{"formula": "CsK2Au3As2", "sg": "R-3m", "xc": "r2SCAN+rVV10", "bulk elastic modulus [GPa]": 28}
{"formula": "TaCS", "sg": "P-3m1", "xc": "r2SCAN+rVV10", "net magnetic moment μ [μB/atom]": 0.00}
{"formula": "Ta3C2N", "sg": "R3m", "xc": "r²SCAN", "E_f [eV per atom]": -0.81}
{"formula": "BaHgTl", "sg": "P6_3/mmc", "xc": "r²SCAN", "average volume per atom [Å3/atom]": 33.2}
{"formula": "potassium-exchanged natrolite (K2Al2Si3O10·2H2O)", "xc": "HSE06", "calculated direct gap E_g^dir [eV]": 6.69}
{"formula": "SrCa2BN3", "sg": "P4/mmm", "xc": "HSE06", "calculated direct gap E_g^dir [eV]": 0.92}
{"formula": "LiSrP", "sg": "P6_3/mmc", "xc": "an optimally tuned hybrid (PBE-based, with a spin-orbit correction)", "calculated E_g^dir − E_g (optimally tuned hybrid) [eV]": 0.03}
{"formula": "hexagonal lutetium trihydroxide", "xc": "r²SCAN", "net magnetic moment μ [μB/atom]": 0.00}
{"formula": "NaWMoO6", "sg": "F-43m", "xc": "PBE", "bulk elastic modulus [GPa]": 213}
{"formula": "MgZn2AsP", "sg": "P3m1", "xc": "r2SCANh", "average volume per atom [Å3/atom]": 18.1}
{"formula": "CsCdCl3 (cesium cadmium trichloride)", "sg": "P4/mmm", "xc": "r2SCAN+rVV10", "remark": "without LO-TO splitting", "highest Γ-point phonon frequency [cm^-1]": 303}
{"formula": "calcite-type iron(III) borate", "xc": "HSE06", "calculated VBM–CBM gap [eV]": 3.69}
{"formula": "EuYBeF7", "sg": "R3", "xc": "r²SCAN", "remark": "the magnetic order is undecided", "net magnetic moment μ [μB/atom]": 0.70}
{"formula": "K2PdI2Br4", "sg": "I4/mmm", "xc": "HSE06", "calculated VBM–CBM gap [eV]": 0.94}
{"formula": "CaSiN2 (calcium silicon nitride)", "sg": "Pna2_1", "xc": "HSE06", "average volume per atom [Å3/atom]": 12.4, "expt.": "CaSiN2 (Pbca): volume = 12.11 Å³/atom (150 K, diffraction)"}
{"formula": "SrBi2Te4", "sg": "R-3m", "xc": "r2SCAN+rVV10", "average volume per atom [Å3/atom]": 35.8}
{"formula": "NiMn2S3", "sg": "P6_3/mcm", "xc": "r²SCAN", "crystal density [g/cc]": 4.51, "formation energy with respect to competing phases [meV per atom]": 78, "E_coh [eV per atom]": 4.15}
{"formula": "P2Te3", "sg": "Cm", "xc": "r2SCAN+D4", "calculated minimum vertical gap of the isolated monolayer minus its band gap [eV]": 0.16, "isolated-layer ionization energy IE (work function if metallic) [eV]": 5.47, "vacuum level offset ΔE_vac between the two sides of an isolated layer [eV]": 0.10, "calculated bandgap difference ΔE_g (isolated layer minus bulk crystal) [eV]": 1.45, "areal magnetization of an isolated monolayer [μB per nm²]": 0}
{"formula": "LiCoO2 (lithium cobalt dioxide)", "sg": "C2/m", "xc": "r²SCAN", "crystal density [g/cc]": 5.09, "formation energy with respect to competing phases [meV per atom]": 125, "E_coh [eV per atom]": 4.62, "expt.": "LiCoO2 (α-NaFeO2 type, R-3m): density = 5.1 g/cm³ (theoretical (X-ray) density)"}
{"formula": "Tl2Pb(SeO4)2", "sg": "R-3m", "xc": "r2SCAN+rVV10", "average volume per atom [Å3/atom]": 16.0}
{"formula": "LiBe2BC2", "sg": "I4/mmm", "xc": "HSE06", "calculated direct gap E_g^dir [eV]": 2.54}
{"formula": "MnFeO3", "sg": "P1", "xc": "r²SCAN", "average volume per atom [Å3/atom]": 10.0}
{"formula": "KAlSiS4", "sg": "P4/nbm", "xc": "r²SCAN", "crystal density [g/cc]": 2.03, "E_coh [eV per atom]": 4.22}
{"formula": "TlAgHgO2", "sg": "C2/c", "xc": "r2SCAN+rVV10", "net magnetic moment μ [μB/atom]": 0.00}
{"formula": "RaOs2O6", "sg": "Fd-3m", "xc": "r²SCAN", "net magnetic moment μ [μB/atom]": 0.00}
{"formula": "HfRu7B", "sg": "Pmma", "xc": "r²SCAN", "shear modulus [GPa]": 90, "E [GPa]": 243}
{"formula": "Li3BO3 (trilithium borate)", "sg": "P-1", "xc": "HSE06", "calculated VBM–CBM gap [eV]": 6.49}
{"formula": "tetragonal double perovskite Sr2GaSbO6", "xc": "r²SCAN", "net magnetic moment μ [μB/atom]": 0.00}
{"formula": "Na3Au(CO3)2", "sg": "C2/m", "xc": "r²SCAN", "average volume per atom [Å3/atom]": 13.7}
{"formula": "Sb2SiO5", "sg": "Cmc2_1", "xc": "r2SCAN+D4", "E_f [eV per atom]": -2.00}
{"formula": "InOs2O6", "sg": "P4_2/mnm", "xc": "r²SCAN", "net magnetic moment μ [μB/atom]": 0.00}
{"formula": "Gd2Ni3B3C2", "sg": "P4/nmm", "xc": "r²SCAN", "E_f [eV per atom]": -0.53}